First-principles data

When Ag2Al4MoNb [Pmm2] is calculated with GGA-PBEsol, the N(E) within ~0.2 eV of E_F is 0.603 states/eV per atom.
When tetragonal perovskite lead titanate (-1% (001) biaxial strain) is calculated with r²SCAN, the volume is 13.3 Å^3/atom. When unstrained PbTiO3 (P4mm) is measured, the volume is 12.68 Å³/atom (298 K, diffraction).
We ran HSE on cubic strontium fluoride and found that its calculated band gap is 8.80 eV.
When TaTiSi2 [Cmmm] (-3% biaxial strain in the (001) plane) is calculated with GGA-PBE, the volume is 14.9 Å^3/atom.
When Mg2Cr2Nb2O9 [C2] is calculated with PBE+U, the net spin moment is 0.53 μ_B/atom.
When CaS2SeZn2 [Imm2] is calculated with GGA-PBEsol (remark: doubtful), the directionally averaged hole effective mass (harmonic mean) is 0.773 m0.
When Ga3InSe4 [P3m1] is calculated with PET-OMat-S+D3(BJ) (machine-learned potential), the stiffness matrix element C44 is 9.65 GPa and the ν_H is 0.253.
When GaLi2Rh [F-43m] (constrained to the Li2AuGa lattice) is calculated with MACE-MPA-0 (machine-learned potential), the lowest optical-branch frequency at the BZ center (negative for an imaginary mode) is 123.7 cm⁻¹.
We ran PBE+D3(BJ) on HfZrS4 [P2/m] (+6.75% shear strain between [010] and [100]) (remark: without LO-TO splitting) and found that its ω_max(Γ) is 330 cm⁻¹.
We ran PET-OMat-S (machine-learned potential) on Co4NiRh2 [Imm2] (-1.6% (100) biaxial strain) and found that its volume is 11.6 Å^3/atom.
When Hf2CB [R-3m] is calculated with PET-OMAD-S (machine-learned potential), the volume is 13.0 Å^3/atom.
We ran GGA-PBE on LaLu2O6Y [Pm] (+1% uniaxial strain parallel to [100]) and found that its average electron effective mass is 0.56 m0.
When zinc-blende GeSn is calculated with MACE-MPA-0 (machine-learned potential), the Voigt–Reuss–Hill shear modulus is 19.15 GPa, the VRH-averaged elastic modulus E is 51.18 GPa, the stiffness matrix element C11 is 69.72 GPa, the stiffness matrix element C12 is 43.30 GPa and the stiffness matrix element C44 is 24.56 GPa.
When C3Si2Sn [I-4m2] (-2.4% (001) biaxial strain) is calculated with MACE-MPA-0+D3(BJ) (machine-learned potential), the volume is 11.7 Å^3/atom.
When lithium hexafluoromanganate(IV) (Li2MnF6) [P4_2/mnm] is calculated with r²SCAN, the net spin moment is 0.33 μ_B/atom.
When HgS4Zn3 [P3m1] (+1.5% biaxial strain parallel to (0001), zero out-of-plane strain) is calculated with HSE06@PBE, the calculated band gap is 1.72 eV.